DFT results

rock-salt zinc oxide [Fm-3m], +0.5% uniaxial strain along [001]
functional: HSE06
remark: without LO-TO splitting
highest zone-center phonon frequency: 242 cm-1
measured: ZnO (P63mc): highest zone-centre phonon = 552 cm⁻¹ (the silent B1 mode, at 10 K, by inelastic neutron scattering, on a single crystal)

HfZr2 [P6/mmm], -0.5% biaxial strain in the (0001) plane
functional: HSE03
density of states within about 0.2 eV of the Fermi level: 0.567 states/eV per atom
mean Fermi velocity: 3.675 10⁵ m/s
energy relative to the unstrained cell: 0.845 meV/atom
mean in-plane stress, positive in tension: -1.238 GPa

KLaO2 [R3m]
functional: r2SCAN
formation energy: -2.88 eV/atom

CdBe3SeTe3 [Amm2]
functional: PBEsol+D3(BJ)
transverse speed of sound in a polycrystal: 2.346 km/s
elastic Debye temperature: 275.4 K

Zr2Mo3Ir [R-3m]
functional: mBEEF
density of states within about 0.2 eV of the Fermi level: 0.727 states/eV per atom

TaAgInSn [Pmmm]
functional: PBEsol
Poisson's ratio (Hill average): 0.375
longitudinal speed of sound in a polycrystal: 3.788 km/s
transverse speed of sound in a polycrystal: 1.694 km/s
elastic Debye temperature: 212.3 K

TiAuAl2 [P4/mmm]
functional: PBEsol
remark: without LO-TO splitting
highest zone-center phonon frequency: 350 cm-1

Zn2CdHgS3Se [Pm], +2.4% biaxial strain in the (001) plane, other dimensions held
functional: Stillinger-Weber (force field)
lowest optical phonon at the zone centre (negative if imaginary): 66.07 cm⁻¹

NbPd3 [P63/mmc]
functional: WC
density of states within about 0.2 eV of the Fermi level: 0.574 states/eV per atom

BeZn3S4 [P-43m]
functional: WC
calculated smallest direct gap: 2.652 eV

Mg2Zr3O8 [C2/m]
functional: PBE0
calculated band gap: 6.29 eV

ScSbO4 [Cmmm]
functional: DSH
calculated band gap: 4.73 eV

CsCl-type cobalt monosilicide [Pm-3m], -2.25% biaxial strain in the (001) plane
functional: HSE06
calculated band gap: 0.00 eV

SrRuTeO6 [P312], at 10 GPa
functional: optB88-vdW
volume: 13.1 Å³/atom

Ga3InP3Sb [Amm2]
functional: B1WC
calculated band gap: 1.08 eV

Li2SnF6 [P-31m]
functional: DD-r2SCANH
calculated smallest direct gap: 11.62 eV

Cs4PdPtH4 [Cmmm]
functional: LDA
volume: 23.5 Å³/atom

Mg3ZnSe2Te2 [R3m]
functional: PET-OMat-S (machine-learned potential)
bulk modulus: 40 GPa

FrInSe2 [R-3m]
functional: HSE06
volume: 31.3 Å³/atom

LaPd4Al3 [R-3m]
functional: HSE06
remark: without LO-TO splitting
highest zone-center phonon frequency: 331 cm-1

In2Al3P2As3 [R3m]
functional: GFN1-xTB (tight binding)
shear modulus (Hill average): 14.55 GPa
Young's modulus (Hill average): 40.58 GPa
elastic constant C11: 95.98 GPa
elastic constant C12: 48.22 GPa
elastic constant C13: 43.54 GPa
elastic constant C33: 114.5 GPa

chalcopyrite silver indium selenide, +1.5% biaxial strain in the (110) plane
functional: PBEsol
remark: without LO-TO splitting
highest zone-center phonon frequency: 199 cm-1
measured: unstrained AgInSe2 (I-42d): highest zone-centre phonon = 219 cm⁻¹ (single crystal, polarised far-infrared reflectivity at room temperature)

Ni2B [I4/mcm], -1.2% uniaxial strain along [001]
functional: PET-OMAD-S (machine-learned potential)
lowest optical phonon at the zone centre (negative if imaginary): 149.9 cm⁻¹

CaP3 (calcium triphosphide) [C2/m]
functional: HSE06
density: 2.705 g/cm³
mean distance to the nearest neighbour: 2.372 Å
lattice constant a: 11.04 Å
lattice constant b: 7.355 Å
lattice constant c: 4.337 Å
β of the conventional cell: 112.1 °

Cs3NbSe3Te [R3m]
functional: LDA
formation energy: -1.05 eV/atom

HfNi2P2 [P-3m1]
functional: r2SCAN
density: 8.435 g/cm³
mean distance to the nearest neighbour: 2.295 Å
lattice constant a: 3.694 Å
lattice constant c: 5.960 Å
mean distance from the Hf site to its 12 nearest neighbours: 2.837 Å

GaPSe4 [P-42c], at 0.5 GPa
functional: PET-OMat-S+D3(BJ) (machine-learned potential)
lowest optical phonon at the zone centre (negative if imaginary): 57.86 cm⁻¹

BaSrAg2Se3 [Cm]
functional: LDA
remark: doubtful: it includes the strain energy of another functional's geometry
formation energy: -1.17 eV/atom

Ca2RuZnO6 [I4/m]
functional: PBEsol
lowest optical phonon at the zone centre (negative if imaginary): -133.2 cm⁻¹

Ti2AgZnGa2 [P-6m2], at 12 GPa
functional: OFR2
calculated band gap: 0.00 eV

Hf2CSb [R-3m]
functional: PBEsol
remark: without LO-TO splitting
highest zone-center phonon frequency: 588 cm-1

ScAgCuCd [F-43m]
functional: PBEsol
bulk modulus: 102 GPa